Simulation summary

Within r2SCAN, K2Pb2BiSb (space group P3m1) is found to have a mean atomic volume of 39.2 Å3/atom.
Within r2SCAN, CsHgF3 (space group P4/mmm) is found to have a mean atomic volume of 19.4 Å3/atom. Experimentally, CsHgF3 (Pm-3m) has a volume of 19.09 Å³/atom (diffraction).
Within r2SCAN, ScRuGe (space group P-62m) is found to have a G of 90 GPa and a Young's modulus (Y) of 228 GPa.
Within r2SCAN, Li7NbO6 (space group P1) is found to have a magnetic moment per atom of 0.00 μB/atom.
orthorhombic GeS (space group Pnma) was studied in r2SCAN+D4, where its mass density equals 4.09 g cm⁻³ and its energy above the lowest-energy combination of other phases equals 16 meV per atom. Measurements on it find a density of 4.24 g/cm³ (single crystal, 298 K).
Within r2SCAN+rVV10, SnP2S6 (space group R3) is found to have a calculated direct gap Eg^dir of 1.73 eV.
KCuHfTe3 (space group Cmcm) was studied in PBE, where its mean atomic volume equals 30.2 Å3/atom.
CsLa2Br4Cl (space group P4/mbm) was studied in HSE06+D3, where its formation enthalpy equals -2.09 eV/atom.
Within HSE06, Cu(OH)F (space group P212121) is found to have a calculated energy gap of 4.22 eV.
LiTaMoO6 (space group P21212) was studied in r2SCAN+rVV10, where its mean atomic volume equals 11.5 Å3/atom.
Within G0W0 with the Bethe-Salpeter equation (from r2SCAN), K2TlAc3Se6 (space group C2/m) (remark: estimated for the indirect exciton, with the direct one at 3.57 eV) is found to have a calculated optical bandgap at the G0W0/BSE level of 3.27 eV.
Within r2SCAN+U, Mg4NiO5 (space group R-3m) is found to have a formation enthalpy of -2.69 eV/atom.